Calculated properties

Within SevenNet-0 (machine-learned potential), PdIr in I4₁/amd is found to have a bulk modulus of 230 GPa. Ti2P2O9 in P21/c (-0.8% uniaxial strain along [010]) was studied in HSE06, where its longest distance from Ti to its first shell of neighbours equals 1.971 Å. Within HSEsol, MoMn₃O₆ in R3̄ is found to have a largest spin moment on one atom of 4.511 μB and a median energy of the optical transitions of 2.265 eV. Within PBEsol, Hf₅C₄O in R3̄m (-3% uniaxial strain along [11-20], other dimensions held) is found to have a density of states within about 0.2 eV of the Fermi level of 0.268 states/eV per atom, an energy relative to the unstrained cell of 17.21 meV/atom and a uniaxial stress, positive in tension of -15.56 GPa. Ni₄In₃Co in P4/mmm was studied in PBEsol, where its calculated band gap equals 0.0 eV. Within r²SCAN+D3(BJ)-ATM, V₂CaSrO₇ in C2 (remark: doubtful) is found to have a mean electron effective mass of 2.57 m_e. Zn₅Be₂Se₂Te₅ in R3m was studied in r2SCAN, where its hole mass (harmonic mean over directions) equals 0.323 m_e. Within r2SCAN, HfZr4N5 in I4/mmm (-2.4% biaxial strain in the (001) plane) is found to have a lattice constant a of 3.152 Å, a lattice constant c of 23.17 Å, a density of 8.850 g/cm³, a mean distance to the nearest neighbour of 2.230 Å, a shortest distance from N to its first shell of neighbours of 2.229 Å and a longest distance from N to its first shell of neighbours of 2.347 Å. Within PBEsol, TaScSr₂O₆ in P4/mmm (remark: doubtful) is found to have a hole mass (harmonic mean over directions) of 1.432 m_e. Within MACE-MPA-0 (machine-learned potential), TaScMg in I4mm (remark: without LO-TO splitting) is found to have a highest zone-center phonon frequency of 207 cm-1. Within HSE06, an atomically thin sheet of ScSbSe₃ (+1.6% biaxial strain in its plane) (remark: doubtful) is found to have an electron affinity of 5.1 eV. Within rVV10, C12H24N2S2 in P-1 (at 1.5 GPa) is found to have a calculated smallest direct gap of 1.872 eV. Within r2SCAN, Be3HgTe4 in P-43m is found to have a hole mass (harmonic mean over directions) of 0.276 m_e, a shear modulus (Hill average) of 29.14 GPa, a Young's modulus (Hill average) of 74.11 GPa, an elastic constant C11 of 82.91 GPa and an elastic constant C12 of 39.62 GPa. Sn2PtTe6 in P-3m1 (-3.6% biaxial strain in the (10-10) plane) was studied in r²SCAN+rVV10, where its density of states within about 0.2 eV of the Fermi level equals 0.373 states/eV per atom and its mean in-plane stress, positive in tension equals -2.324 GPa. Within WC, AuAg2Sn3 in P63/mmc (remark: doubtful: it includes the strain energy of another functional's geometry) is found to have a formation energy of -0.1 eV/atom. Within PBEsol, SnAu₂K₂Te₄ in C222 (remark: without LO-TO splitting) is found to have a highest zone-center phonon frequency of 179 cm-1. Within AK13, CdCu₂GeSeS₃ in P1 (P1 order with 50% unlike pairs) is found to have a mean electron effective mass of 0.25 m_e. Sn4PbSiN2 in P2/m was studied in r2SCAN, where its lowest optical phonon at the zone centre (negative if imaginary) equals -259.5 cm⁻¹. Within HSE06+D3(BJ), Zr₃Se₂Te₄ in P3̄m1 is found to have a volume of 26 Å³/atom. Cu₂BaO₃ in Cmmm was studied in HSE06, where its density of states within about 0.2 eV of the Fermi level equals 0.183 states/eV per atom. Within MACE-MPA-0+D3(BJ) (machine-learned potential), Tl₄Ga₃InSe₈ in P3m1 (+1% biaxial strain in the (0001) plane) is found to have an energy relative to the unstrained cell of 1.275 meV/atom and a mean in-plane stress, positive in tension of 0.709 GPa. Within r²SCAN+SOC, UNi4Zn in F-43m is found to have a volume of 13 Å³/atom. Within SevenNet-0 (machine-learned potential), CuO (copper monoxide) in R3m (+2.4% biaxial strain in the (0001) plane) is found to have a volume of 12 Å³/atom. When unstrained CuO (C2/c) is measured, the volume is 10.13 Å³/atom (diffraction). cyclodecasulfur (elemental sulfur) was studied in rev-vdW-DF2, where its mean electron effective mass equals 0.67 m_e.